First-principles data

formula & space group & case & method & remark & result & measured \\
\hline
LiFePO4 & Pnma & - & r²SCANh & - & calculated least direct gap 3.06 eV & - \\
Ba2GdInSe5 & Cmc21 & - & rev-vdW-DF2 & in its own antiferromagnetic order & net moment 0.00 μB per atom & - \\
monoclinic W18O49 & - & - & vdW-DF-cx & - & volume 13.2 Å³ per atom & volume 13.13 Å³/atom (diffraction) \\
Zr5Ge3 & P63/mcm & - & SCAN & - & lattice constant a 8.065 Å; lattice constant c 5.599 Å & a = 8.029, c = 5.594 Å (D8_8) \\
wulfenite (PbMoO4) & - & - & PBE+D3 & D3 may have made this false & static permittivity 26.8 & static permittivity 40.6 (along c, 297.5 K, dielectric measurement at 1.59 kHz) \\
chalcopyrite ZnSnAs2 & - & geometry: r2SCAN-rVV10 & r²SCANh & - & calculated least direct gap 0.84 eV & band gap 0.73 eV (chalcopyrite, at Γ) \\
Ba3NiTa2O9 & P-3m1 & - & DFT (PBEsol) & - & volume 13.3 Å³ per atom & volume 13.53 Å³/atom (diffraction) \\
stibiocolumbite (NbSbO4) & - & - & PBE0 & of the electrons alone, at long wavelengths & refractive index 2.24; birefringence 0.0414 & refractive index 2.419 (stibiocolumbite, at 589 nm, middle principal value, natural mineral, may contain Ta) \\